Computed values

compound  symmetry  lab value  theory  result
Cu₂Al₂TeSe₃  C2, No. 5  -  DFT-HSE06  calculated minimum direct band gap 2.12 eV; D_calc 4.86 g/cc; energy relative to competing phases 15 meV atom⁻¹
Sc₂In₄O₉  P3̄c1, No. 165  -  DFT-HSE06  calculated minimum direct band gap 4.11 eV; D_calc 6.22 g/cc; energy relative to competing phases 36 meV atom⁻¹
ZnInAlTe₄  I4̄, No. 82  -  DFT-HSE06  calculated minimum direct band gap 1.91 eV
BaPtTeO₆  P312, No. 149  -  DFT-HSE06  calculated minimum direct band gap 3.96 eV; calculated band gap with SOC 3.77 eV
ZnB4O7  Cmcm  -  DFT-HSE06  calculated minimum direct band gap 7.92 eV
ScIn₃S₆  I4₁/amd, No. 141  -  DFT-HSE06  calculated minimum direct band gap 1.88 eV; D_calc 4.08 g/cc; energy relative to competing phases 20 meV atom⁻¹
K2SrMgSb2  Pmc21  -  DFT-HSE06  calculated minimum direct band gap 1.30 eV
rhombohedral Ba₂BiSbO₆  -  -  DFT-HSE06  calculated minimum direct band gap 3.98 eV
ilmenite-type NaNbO3  R-3  NaNbO3 (Pbcm): smallest direct gap = 4.45 eV (295 K, spectroscopic ellipsometry), band gap = 3.26 eV  DFT-HSE06  calculated minimum direct band gap 5.59 eV; calculated band gap with SOC 5.59 eV
Hg₂ZnTe₃  Cc, No. 9  -  DFT-HSE06  calculated minimum direct band gap 0.58 eV; calculated band gap with SOC 0.28 eV; D_calc 7.11 g/cc; energy relative to competing phases 5 meV atom⁻¹
Sr₂La₂O₅  Cmcm, No. 63  -  DFT-HSE06  calculated minimum direct band gap 4.58 eV; calculated band gap with SOC 4.48 eV
As2Te2Se  R-3m  -  DFT-HSE06  calculated minimum direct band gap 0.90 eV
P₂Te₃O₁₁  P2₁/c, No. 14  -  r2SCANh  calculated minimum direct band gap 4.84 eV; calculated band gap with SOC 4.75 eV; D_calc 4.59 g/cc; energy relative to competing phases 2 meV atom⁻¹
Ba₃Mo₂O₇  I4/mmm, No. 139  -  r2SCAN0  calculated minimum direct band gap 2.64 eV; D_calc 6.73 g/cc; energy relative to competing phases -23 meV atom⁻¹
Bi₂FeTe₄  Pnma, No. 62  -  DFT-HSE06  calculated minimum direct band gap 1.31 eV
KYGeS₄  P2₁, No. 4  band gap = 3.15 eV  DFT-HSE06  calculated minimum direct band gap 3.56 eV; calculated band gap with SOC 3.55 eV; D_calc 3.00 g/cc; energy relative to competing phases -14 meV atom⁻¹
Na2BaSi2O6  P21  -  DFT-HSE06  calculated minimum direct band gap 6.07 eV
Ti₃SnO₈  Immm, No. 71  -  DFT-HSE06  calculated minimum direct band gap 3.38 eV
SrAu₂GeSe₄  I222, No. 23  -  DFT-HSE06  calculated minimum direct band gap 1.14 eV
YZr₄O₉  P1, No. 1  -  DFT-HSE06  calculated minimum direct band gap 1.07 eV; calculated band gap with SOC 0.96 eV
BaSb₂O(BO₃)₂  Pnma, No. 62  -  DFT-HSE06  calculated minimum direct band gap 4.39 eV; calculated band gap with SOC 4.21 eV
Ca2NiWO6  P21/c  -  r2SCAN+U  calculated minimum direct band gap 3.44 eV; calculated band gap with SOC 3.31 eV
MnVO₄  Cmcm, No. 63  -  DFT-HSE06  calculated minimum direct band gap 2.96 eV; D_calc 4.00 g/cc; energy relative to competing phases 9 meV atom⁻¹
Sr₂ZnS₃  Pnma, No. 62  -  DFT-PBEsol  calculated minimum direct band gap 2.21 eV